Calculated properties

- Ti2Au2AlTl (space group P-4m2): PET-OMat-S (machine-learned potential) (remark: without LO-TO splitting) highest phonon wavenumber at q = 0 (without LO–TO splitting) 280 cm-1
- H-type La2Si2O7 (space group P-1), +1.6% uniaxial strain along [010]: DD-RSH-CAM calculated minimum direct band gap 8.553 eV
- IrGe (space group P6_3mc, no. 186): MVS mean density of states in a window of roughly ±0.2 eV centred on E_F 0.417 states/eV per atom, mean carrier speed at the Fermi energy 6.993 10⁵ m/s
- La2FeNiO6 (space group R-3): HSE06 (remark: doubtful: the run may have ended in a false, metastable or unconverged electronic or spin state) magnetic moment 0.40 Bohr magnetons per atom
- MnPtO4 (space group C2/m, no. 12): rev-vdW-DF2 (remark: doubtful) electron band mass 1.70 m0
- SnInBiTe4, free-standing 2D crystal, uniaxial Δa/a_0 = +3% at fixed transverse dimensions, with a the shortest lattice vector: PBEsol (remark: doubtful) electron affinity 4.80 eV
- rhombohedral arsenic telluride, +2.4% uniaxial deformation along [0001]: r2SCAN+D3(BJ) average volume per atom 28.4 Å³/atom [lab value: unstrained As2Te3 (C2/m): volume = 28.45 Å³/atom (diffraction)]
- AcAgTeO6 (space group P312): rSCAN (remark: doubtful: a missing or small moment may come from starting with too little spin, or none) mean density of states in a window of roughly ±0.2 eV centred on E_F 0.897 states/eV per atom